Computed values

crystal	space group	system	expt.	method	remark	result
cubic MnHgO$_{3}$	Pm$\bar{3}$m, no. 221	$\mathrm{Ag_{Hg}}$, 25% Ag substitution	-	PBE	doubtful	density of states within about 0.4 eV of the Fermi level 0.462 states/eV per atom; spin polarisation near the Fermi level 62.97 %
cubic cesium hexachloroplatinate	Fm$\bar{3}$m, no. 225	$\mathrm{Li_{i}}^{0}$, 36 atoms per supercell	undoped Cs2PtCl6 (Fm-3m): optical gap = 2.16 eV (powder)	BLYP	-	calculated widest gap near the Fermi level 1.795 eV; calculated gap between filled and empty levels 0.000 eV
tetragonal NiCo$_{2}$Fe$_{3}$	P4/mmm, no. 123	$\mathrm{Pd_{Ni}}$, on 1 of 4 sublattice sites	-	revTPSS	-	density of states within about 0.4 eV of the Fermi level 0.797 states/eV per atom; spin polarisation near the Fermi level -57.80 %; net spin moment of the cell 49.68 μB; largest spin moment on one atom 2.831 μB
zinc-blende aluminum phosphide	-	-	-	MACE-MPA-0 (machine-learned potential)	-	volume 20.7 Å³/atom
tetragonal scandium niobate	I$\bar{4}$m2, no. 119	-	-	MS2	doubtful	hole mass (harmonic mean over directions) 2.058 m_e
Mg2Zn2S3Se	P3m1	(11-20) surface, 7.9 Å film	-	PBEsol	-	ionization energy 6.12 eV
monoclinic magnesium metasilicate	C2/m, no. 12	-	MgSiO3 (enstatite, Pbca): band gap = 8.8 eV (300 K, normal-incidence specular reflectance)	PBEsol+U	-	calculated widest gap near the Fermi level 4.162 eV; calculated gap between filled and empty levels 4.162 eV
Cd3Hg2S4Se	Cm	neutral S interstitial, 30-atom cell, from the pure elements	-	PBE+D4	doubtful: it includes the strain energy of another functional's geometry	formation energy 0.99 eV